Calculations on 51R-silicon carbide (ε_biax = -0.8% in the (0001) plane) with PET-OMat-S (machine-learned potential) yield an elastic strain energy of 2.486 meV atom⁻¹ and a ⟨σ∥⟩ (tension positive) of -4.805 GPa.
Calculations on Cu2TlS2 (#139) with DFT (LDA) yield a mean atomic volume of 17.7 Å³ per atom. When it is measured, the volume is 19.09 Å³/atom (diffraction).